When MgIn$_{2}$SiP$_{4}$ (Pc, monoclinic) is calculated with HSE, the theoretical electronic band gap is 2.02 eV.
When SrRu$_{2}$Sb$_{2}$ (I4/mmm, tetragonal) is calculated with r²SCAN, the G-modulus is 47 GPa and the E is 120 GPa.
When Sr$_{2}$NiTaO$_{6}$ (I4/m, tetragonal) is calculated with r²SCAN+U, the theoretical density is 7.01 g/cm^3, the decomposition energy (negative if stable) is 31 meV per atom and the electronic density of states at the Fermi level N(E$_{F}$) is 0.13 per eV per atom.
When PdI₄Cl₂ (I4₁md, No. 109) is calculated with GGA-PBE, the theoretical density is 1.35 g/cm^3 and the cohesive energy per atom is 1.90 eV/atom.
We ran a study of an altermagnet's splitting in HSE06 (with r²SCAN's k-mesh correction) on CoFeO(AsO$_{4}$) (C2/c, monoclinic) (remark: from a coarse k-mesh) and found that its average altermagnetic spin splitting (HSE06) is 0.077 eV.
We ran r²SCAN+U on BaMn3O4 (Ama2) and found that its average volume per atom is 15.5 Å³ per atom.
When PbAuO$_{2}$Br (Cmcm, orthorhombic) is calculated with r²SCANh, the theoretical electronic band gap is 2.21 eV.
We ran GGA-PBE on KPd$_{4}$B$_{4}$ (I4/m, tetragonal) and found that its heat of formation is -0.03 eV/atom.
When RbSm$_{2}$Ag$_{3}$Se$_{5}$ (Cmcm, orthorhombic) is calculated with G₀W₀@r²SCAN (remark: 4f levels left out), the lowest direct r2SCAN+G0W0 bandgap is 2.15 eV and the smallest vertical gap minus band gap by single-shot GW on r2SCAN orbitals is 0.00 eV.
We ran r²SCAN on Zr$_{4}$AsTe$_{3}$ (P$\bar{6}$m2, hexagonal) and found that its theoretical density is 7.31 g/cm^3, its decomposition energy (negative if stable) is 37 meV per atom, its cohesive energy per atom is 5.13 eV/atom and its electronic density of states at the Fermi level N(E$_{F}$) is 0.41 per eV per atom.
When KMnCrSe2 (I-4m2) is calculated with HSE, the heat of formation is -1.04 eV/atom.
We ran GGA-PBE on CsICl$_{4}$ (I4/mcm, tetragonal) and found that its average volume per atom is 41.2 Å³ per atom.
We ran r²SCAN on Cs$_{2}$RbScAs$_{2}$O$_{6}$ (P$\bar{3}$m1, trigonal) and found that its theoretical density is 4.72 g/cm^3, its decomposition energy (negative if stable) is 67 meV per atom and its cohesive energy per atom is 4.49 eV/atom.
We ran r²SCAN+U on MnSbO$_{4}$ (P2$_{1}$/c, monoclinic) and found that its magnetic moment is 0.00 μB per atom.
We ran r²SCAN+U on NaNiO$_{2}$ (sodium nickelate) (Cmcm, orthorhombic) and found that its average volume per atom is 9.9 Å³ per atom. When NaNiO2 (C2/m) is measured, the volume is 9.98 Å³/atom (diffraction).
When SbAs$_{7}$ (P1, triclinic) is calculated with r²SCAN, the average volume per atom is 25.5 Å³ per atom.
When cubic cadmium peroxide (Pa$\bar{3}$, cubic) is calculated with r²SCAN, the G-modulus is 39 GPa and the E is 107 GPa.
We ran r²SCAN on Tl$_{2}$SnSe$_{5}$ (I4/mcm, tetragonal) and found that its average volume per atom is 28.4 Å³ per atom.
We ran r²SCAN+U on RbFe(SO4)2 (P-3) and found that its magnetic moment is 0.00 μB per atom.
We ran r²SCAN on TiIrO$_{4}$ (Pmmm, orthorhombic) and found that its average volume per atom is 10.6 Å³ per atom.
When CsPO$_{3}$ (cesium metaphosphate) (Pnma, orthorhombic) is calculated with HSE, the theoretical electronic band gap is 6.64 eV.
When KFe3O6 (Cmcm) is calculated with r²SCAN+U, the average volume per atom is 14.5 Å³ per atom.
When RbHgF$_{2}$ (I4/mmm, tetragonal) is calculated with r²SCAN, the magnetic moment is 0.00 μB per atom.
We ran r²SCAN+rVV10 on RbTeBr$_{5}$ (C2, monoclinic) and found that its theoretical electronic band gap is 0.25 eV.